DFT results

When monoclinic Co2Fe6O20P3V (space group Pm) is calculated with r²SCAN+U, the bulk elastic modulus is 131 GPa.
When rhombohedral GeSe (space group R-3m) is calculated with r²SCAN+D4, the bulk elastic modulus is 30 GPa. When GeSe (Pnma) is measured, the bulk modulus is 37.9 GPa.
When orthorhombic Cs4Fe3MnO8 (space group P21212) is calculated with hybrid DFT (HSE06), the largest atomic magnetic moment is 3.73 μB, the volume magnetization μ_0M is 0.00 T and the magnetic energy difference ΔE = E_other − E_FM (lowest-energy other order) is -241 meV per magnetic atom.
We ran r²SCAN+rVV10 on tetragonal AgHg3Li5Sb4 (space group P-4m2) and found that its density ρ is 7.12 g/cc, its energy relative to competing phases is 16 meV/atom, its cohesive energy is 2.26 eV atom⁻¹ and its D(E_F) is 0.06 per eV per atom.
When the triclinic Al2F10O24P8Zr3 (10-1) surface (space group P-1) is calculated with r²SCAN+rVV10, the surface energy σ is 0.18 J m⁻².
When Cs4WS5 (space group P213) is calculated with hybrid DFT (HSE06), the calculated direct gap E_g^dir is 1.53 eV and the calculated band gap with SOC is 1.47 eV.
We ran r²SCAN with the coupling to phonons on orthorhombic CNbV2 (space group Cmcm) and found that its r2SCAN Sommerfeld coefficient is 4.93 mJ/(mol K²).
We ran r²SCAN+rVV10 on monoclinic HfO5SnZr (space group P21/c) and found that its E_form is -3.13 eV atom⁻¹.